{"formula": "trigonal HfTa₂S₂Se₄", "sg": "No. 156", "case": "at 4 GPa", "xc": "r2SCAN+rVV10", "N(E) within ~0.2 eV of EF [states/eV per atom]": 0.544}
{"formula": "monoclinic TiTa₂SnO₈", "sg": "No. 10", "case": "at 7.5 GPa", "xc": "DFT (r2SCAN)", "atomic volume [Å³/atom]": 11.3}
{"formula": "monoclinic TaBiBa₂O₆", "case": "+1.5% isotropic strain within the (010) plane", "xc": "hybrid DFT (HSE06)", "theoretical Eg [eV]": 3.50, "measured": "TaBiBa2O6 (R-3): band gap = 3.2 eV (film, 40 nm, optical absorption)"}
{"formula": "tetragonal TiZr₄C₄", "sg": "No. 87", "xc": "DFT (LDA)", "N(E) within ~0.2 eV of EF [states/eV per atom]": 0.304}
{"formula": "tetragonal Ni₃Pt₄Co", "sg": "No. 139", "case": "at 4.5 GPa", "xc": "DFT (PBEsol)", "N(E) within ~0.2 eV of EF [states/eV per atom]": 1.402, "DOS spin polarization near EF [%]": -54.92, "highest spin magnetic moment among all atomic sites [μB]": 1.872, "orbital magnetic moment of the most magnetic element [μB]": 0.078}
{"formula": "monoclinic C₁₀H₄Cl₄N₂O₂", "sg": "No. 15", "case": "at 3 GPa", "xc": "rVV10", "lowest q = 0 optical phonon frequency ν_opt (minus sign if imaginary) [cm^-1]": 29.14}
{"formula": "trigonal Al₆Cu₂AgNi", "sg": "No. 156", "xc": "PET-OMat-S (machine-learned potential)", "elastic constant C44 [GPa]": 47.75, "Poisson's ratio (Voigt–Reuss–Hill average)": 0.289, "polycrystalline longitudinal sound velocity [km/s]": 5.931, "polycrystalline shear wave velocity [km/s]": 3.233, "Debye temperature from elastic constants [K]": 432.7}
{"formula": "hexagonal CuAuBa₂As₂", "sg": "No. 187", "case": "at 6 GPa", "xc": "DFT (PBEsol)", "N(E) within ~0.2 eV of EF [states/eV per atom]": 0.112}
{"formula": "rhombohedral Fe₁₇La₂", "sg": "No. 166", "xc": "hybrid DFT (HSE06)", "theoretical Eg [eV]": 0.00}
{"formula": "SrCrPO2", "sg": "P4/mmm", "case": "at 4 GPa", "xc": "MS2", "N(E) within ~0.2 eV of EF [states/eV per atom]": 0.625}
{"formula": "hexagonal Hf₂CAs", "sg": "No. 194", "case": "+2% isotropic strain within the (0001) plane", "xc": "hybrid DFT (HSE06)", "N(E) within ~0.2 eV of EF [states/eV per atom]": 0.353, "E(ε) − E(0) [meV/atom]": 11.54, "average in-plane normal stress (+ tensile, − compressive) [GPa]": 5.783}
{"formula": "CsCu2P", "sg": "I41/amd", "case": "at 1 GPa", "xc": "hybrid DFT (HSE06)", "atomic volume [Å³/atom]": 30.1}
{"formula": "cubic Mo", "sg": "No. 229", "case": "-0.75% isotropic strain within the (111) plane", "xc": "TPSS", "N(E) within ~0.2 eV of EF [states/eV per atom]": 0.603, "average vF [10⁵ m/s]": 8.026}
{"formula": "orthorhombic SiP", "xc": "DFT (LDA)", "theoretical Eg [eV]": 1.09, "measured": "band gap = 1.71 eV"}
{"formula": "Ti3Fe2Pd", "sg": "P4/mmm", "case": "+2% biaxial strain in the (001) plane", "xc": "MACE-MPA-0 (machine-learned potential)", "atomic volume [Å³/atom]": 14.0}
{"formula": "CaZrPb2O6", "sg": "P4mm", "xc": "LDA+U", "remark": "doubtful", "harmonic average of the effective mass of holes over crystal directions [m_0]": 1.260}
{"formula": "HfZrNiCo", "sg": "F-43m", "xc": "DFT (PBEsol)", "elastic constant C44 [GPa]": 43.32, "Poisson's ratio (Voigt–Reuss–Hill average)": 0.382, "polycrystalline longitudinal sound velocity [km/s]": 4.624, "polycrystalline shear wave velocity [km/s]": 2.023, "Debye temperature from elastic constants [K]": 273.0}
{"formula": "orpiment (As2S3)", "sg": "P21/c", "xc": "r2SCAN+D3(BJ)", "atomic volume [Å³/atom]": 23.5, "measured": "volume = 23.14 Å³/atom (diffraction)"}
{"formula": "SrCu2O3", "sg": "Pmmn", "case": "at 5 GPa", "xc": "PET-MAD-S 1.6 (machine-learned potential)", "atomic volume [Å³/atom]": 12.5}
{"formula": "tetragonal AuRu₂Y₃", "sg": "No. 123", "xc": "SG4", "bulk modulus B0 [GPa]": 113}
{"formula": "ZrGe2", "sg": "P6222", "xc": "DFT (LDA)", "theoretical Eg [eV]": 0.00, "measured": "ZrGe2 (oC12 (ZrSi2), Cmcm): band gap = 0 eV (a metal, no gap)"}
{"formula": "tetragonal AlB₄N₅", "sg": "No. 82", "xc": "DFT (PBEsol)", "remark": "without LO-TO splitting", "highest Γ-point phonon frequency [cm^-1]": 1034}
{"formula": "monoclinic Au₂Ni₈Fe", "sg": "No. 12", "xc": "DFT (r2SCAN)", "N(E) within ~0.4 eV of EF [states/eV per atom]": 0.872, "DOS spin polarization near EF [%]": -66.59, "highest spin magnetic moment among all atomic sites [μB]": 3.129}
{"formula": "monoclinic C₇H₁₀O₅", "sg": "No. 4", "case": "at 6 GPa", "xc": "r2SCAN+D3(BJ)", "theoretical lowest direct bandgap [eV]": 4.800}
{"formula": "trigonal In₄NAsSb₂", "sg": "No. 156", "xc": "DFT (r2SCAN)", "theoretical density [g/cc]": 5.821, "mean nearest-neighbor separation [angstrom]": 2.526, "unit-cell edge length a [angstrom]": 4.266, "length of lattice vector c [angstrom]": 14.33, "d_avg (In site to first-shell neighbours) [angstrom]": 2.603}
{"formula": "cubic ordered Hf₀.₅Zr₀.₅Fe₂", "sg": "No. 216", "xc": "DFT (PBEsol)", "N(E) within ~0.2 eV of EF [states/eV per atom]": 0.867, "DOS spin polarization near EF [%]": -16.13, "highest spin magnetic moment among all atomic sites [μB]": 1.698, "magnetocrystalline anisotropy energy E_MCA (positive favors an easy axis) [meV/atom]": 0.000, "magnetocrystalline anisotropy energy per unit volume (positive values favor an easy axis) [MJ/m³]": 0.000, "orbital magnetic moment of the most magnetic element [μB]": 0.049}
{"formula": "rhombohedral BiHgP", "sg": "No. 160", "xc": "DFT (LDA)", "remark": "without LO-TO splitting", "highest Γ-point phonon frequency [cm^-1]": 221}
{"formula": "zinc-blende HgTe", "case": "-3% biaxial strain parallel to (110), zero out-of-plane strain", "xc": "PET-MAD-S 1.6 (machine-learned potential)", "E(ε) − E(0) [meV/atom]": 17.70, "average in-plane normal stress (+ tensile, − compressive) [GPa]": -2.916}
{"formula": "tetragonal Sn₃U", "sg": "No. 123", "case": "+1.5% isotropic strain within the (110) plane", "xc": "SevenNet-0 (machine-learned potential)", "atomic volume [Å³/atom]": 25.2, "measured": "unstrained Sn3U (Pm-3m): volume = 24.75 Å³/atom (diffraction)"}
{"formula": "LaCu2O4", "sg": "I41/a", "xc": "hybrid DFT (HSE06)", "net spin moment [μB per atom]": 0.14}
{"formula": "cubic ordered Sr₀.₇₅Ca₀.₂₅Se", "sg": "No. 221", "xc": "HSE06@PBE", "theoretical Eg [eV]": 3.09}
{"formula": "L12-ordered PtFe₃", "xc": "DFT (PBEsol)", "Poisson's ratio (Voigt–Reuss–Hill average)": 0.355, "polycrystalline longitudinal sound velocity [km/s]": 4.633, "polycrystalline shear wave velocity [km/s]": 2.198, "Debye temperature from elastic constants [K]": 318.2}